Simulation summary

According to r²SCAN, Al2In2AsSb3 [P1, #1] has a computed minimum direct band gap of 0.529 eV. At the rMS-RPBEl level, WSSe [Pnma, #62] shows a computed minimum direct band gap of 1.493 eV. When WSSe (alloy, P63/mmc) is measured, the optical gap is 1.77 eV (1 layer, micro-photoluminescence peak). At the GGA-PBEsol level, the Cu2GeO3(010) surface [Cc, #9] (5.3 Å film) shows a computed minimum direct band gap of 1.216 eV. At the N12-SX level, barium gold phosphide (BaAu2P4) [Fddd, #70] shows a computed minimum direct band gap of 1.198 eV. At the HSEsol level, the Cs2TeCl4Br2(100) surface [I4/mmm, #139] (3.8 Å film) shows a computed minimum direct band gap of 3.551 eV. At the GGA-PBEsol level, the SnPb4S4Se(010) surface [Cm, #8] (6.3 Å film) shows a computed minimum direct band gap of 0.425 eV. According to GGA-PBEsol, gallium aluminum arsenide (GaAl4As5) [I-4m2, #119] has a computed minimum direct band gap of 1.345 eV. According to SOGGA, the chalcopyrite ZnGeN2(110) surface (9.6 Å film) has a computed minimum direct band gap of 1.436 eV. In the lab, bulk ZnGeN2 (Pna21) shows a band gap of 3.2 eV (powder, diffuse reflectance at room temperature).